InGaCuO₄ (R3m), neutral vacancy on the In sublattice (V_In), 28-atom host supercell; GGA-PBE; average nearest-neighbor outward relaxation at the defect site 0.211 angstrom; maximum displacement of a host atom from its unrelaxed position 0.232 angstrom
Mg₃Se₂S (Cmc2₁); PET-MAD-S 1.6 (machine-learned potential); Voigt–Reuss–Hill shear modulus 17.82 GPa; VRH Young's modulus 47.85 GPa; highest phonon frequency at q = 0 for the cell used in the calculation 334.6 cm⁻¹; mixing energy relative to MgSe and MgS in the P63mc structure 1.574 meV per atom; Poisson's ratio (Hill) 0.342; longitudinal sound velocity v_l (polycrystalline) 5.065 km s⁻¹
In2GaAlO6 (P-6m2), neutral O vacancy (next to 3 Al), 30-atom cell, from the pure elements; GGA-PBEsol; energy of formation 6.15 eV
Ti₂TaPd₃Ge₃ (Amm2); PET-OMat-S (machine-learned potential); average volume per atom 15.9 Å3/atom
BiSbS2I2 (Pmc21), sheet, 1 layer; PBEsol+D3(BJ); energy of cleavage 1.04 J/m²
MnZnPCl (R3m), 2D slab, 3-layer; PBE+D3(BJ) (remark: not the ground state); nearest-neighbor distance averaged over all atoms 2.355 angstrom; thickness between the outermost atoms 16.56 angstrom; average interlayer distance d 6.557 angstrom
NaCl-type tin monoselenide(001) surface, 9.0 Å thick layer; GGA-PBE; surface energy σ 0.21 J/m²
ordered Sn₀.₅Ge₀.₅O₂ (I4̄m2); MACE-MPA-0 (machine-learned potential); average volume per atom 12.6 Å3/atom
InGa₂N₃ (P3m1), substitutional Mn on the Ga site (Mn_Ga) (site 1 of 4), 1 of 12 replaced; GGA-PBE (remark: doubtful: it includes the strain energy of another functional's geometry); substitution energy 1.17 eV
SiTeS (I212121); GGA-PBE; bulk modulus B 18 GPa
WSTe (P3̄m1), 2D slab, 2-layer; HSE06@PBE; calculated min. direct gap 2.230 eV
Hf₂Zr₂CN₃ (R3m), substitutional S on the N site (S_N) (next to 6 Zr), 1 of 12 replaced; SevenNet-0 (machine-learned potential); substitution energy 1.61 eV
Li₁₅Si₄ (I4̄3d); GGA-PBE (remark: doubtful); density of states within about 0.4 eV of the Fermi energy 0.246 states/eV per atom
TiNbGa₂ (Pmmm); GGA-PBE; density of states within about 0.2 eV of the Fermi energy 0.496 states/eV per atom; Fermi velocity averaged over the Fermi surface 4.720 10⁵ m/s
SnSSe (P3m1), neutral vacancy on the Se sublattice (V_Se) (site 2 of 3), 36-atom host supercell; PBE+D3(BJ); calculated maximum bandgap in the neighbourhood of the Fermi energy 0.343 eV; calculated HOMO-LUMO gap 0.343 eV [experiment: SnSSe (alloy, P-3m1): band gap 1.59 eV (nanostructure, diffuse reflectance)]
ordered ZnSn₀.₅Si₀.₂₅Ge₀.₂₅N₂ (P1); rVV10 (remark: doubtful: it includes the strain energy of another functional's geometry); mixing energy relative to Zn₂SnGeN₄ and Zn₂SnSiN₄ in the Pc structure 2.262 meV per atom